First-principles data

ordered PbGe0.25Sn0.75 (Cm)
functional: HSE06
atomic volume: 36.7 Å^3/atom

NO2SrV (Ima2)
functional: PBEsol
atomic volume: 11.7 Å^3/atom

LaZnSi (P-6m2), +1% biaxial strain in the (0001) plane
functional: PET-OMAD-S (machine-learned potential)
atomic volume: 21.8 Å^3/atom

copper zinc aluminum selenide (Cu2ZnAl2Se5) (Cm)
functional: MACE-MPA-0 (machine-learned potential)
atomic volume: 22.5 Å^3/atom

MnCo2Ge (Fm-3m), -1.5% biaxial strain in the (001) plane
functional: PBEsol
atomic volume: 11.2 Å^3/atom

K2Rb2SeSO6 (P3m1)
functional: r2SCAN+D3(BJ)
atomic volume: 19.3 Å^3/atom

AuSiAs (R3m), -1.5% uniaxial strain along [11-20]
functional: PBEsol
atomic volume: 21.9 Å^3/atom

tetragonal FeSi2, (001) in-plane biaxial strain of -2.4%
functional: PET-OMat-S (machine-learned potential)
atomic volume: 12.0 Å^3/atom
experimental value: unstrained FeSi2 (P4/mmm): volume = 12.47 Å³/atom (diffraction)

ordered Ga0.25Al0.75N (P-43m), (111) in-plane biaxial strain of +0.75%
functional: PET-OMAD-S+D3(BJ) (machine-learned potential)
atomic volume: 10.6 Å^3/atom

Ag3SSe3V (R3m)
functional: HSE06
atomic volume: 29.7 Å^3/atom

potassium mercury telluride (K2HgTe) (Fm-3m)
functional: r²SCAN
atomic volume: 35.7 Å^3/atom

γ-MoNi3
functional: r²SCAN
atomic volume: 11.5 Å^3/atom
experimental value: volume = 11.90 Å³/atom (diffraction)

ordered Cd0.25Zn0.75S0.5Te0.5 (R3m)
functional: rev-vdW-DF2
atomic volume: 25.5 Å^3/atom

ordered In0.25Ga0.25Al0.5P0.75As0.25 (Cm)
functional: PBEsol
atomic volume: 22.1 Å^3/atom

KAg3SnSe4 (P-43m)
functional: PBEsol
atomic volume: 30.7 Å^3/atom

Sc3SiTe2 (C2/m)
functional: r²SCAN
atomic volume: 23.9 Å^3/atom

Nb3Cu2AuZn6 (Cmmm)
functional: r²SCAN
atomic volume: 14.7 Å^3/atom

Y3LiCu2 intermetallic (P4/mmm)
functional: r²SCAN
atomic volume: 22.4 Å^3/atom

half-Heusler CuMgSb
functional: HSE06
atomic volume: 19.9 Å^3/atom
experimental value: volume = 19.55 Å³/atom (diffraction)

ordered In0.25Al0.75Sb (I4/mmm)
functional: r²SCAN
atomic volume: 24.8 Å^3/atom

WMoS3Se (P3m1)
functional: vdW-DF3-opt1
atomic volume: 18.3 Å^3/atom

As4Ga4HgSe (R3m)
functional: SCAN+rVV10
atomic volume: 23.6 Å^3/atom

ordered Hg0.4Zn0.6S0.4Te0.6 (R3m), (10-10) in-plane biaxial strain of +1%
functional: SG4
atomic volume: 27.0 Å^3/atom

zinc nickel arsenide (Zn2Ni3As) (R-3m)
functional: MACE-MPA-0 (machine-learned potential)
atomic volume: 13.1 Å^3/atom

ordered Mg0.25Cd0.5Zn0.25S (R3m)
functional: HSE06
atomic volume: 23.4 Å^3/atom

Al2BGaP4 (Amm2)
functional: PBEsol
atomic volume: 18.0 Å^3/atom

yttrium scandium aluminum nitride (Y3Sc2Al2N7) (I4/mmm)
functional: SevenNet-l3i5 (machine-learned potential)
atomic volume: 12.5 Å^3/atom

beryllium zinc selenide (BeZn2Se3) (P3m1)
functional: BEEF-vdW
atomic volume: 21.9 Å^3/atom

ScTiZn intermetallic (P4/nmm)
functional: LDA
atomic volume: 16.9 Å^3/atom

MgPbSSe (R3m)
functional: PET-OMAD-S (machine-learned potential)
atomic volume: 22.8 Å^3/atom

Sc2PdCu2 intermetallic (I4/mmm)
functional: SevenNet-l3i5 (machine-learned potential)
atomic volume: 16.4 Å^3/atom

CuSnBi (F-43m)
functional: LDA
atomic volume: 23.2 Å^3/atom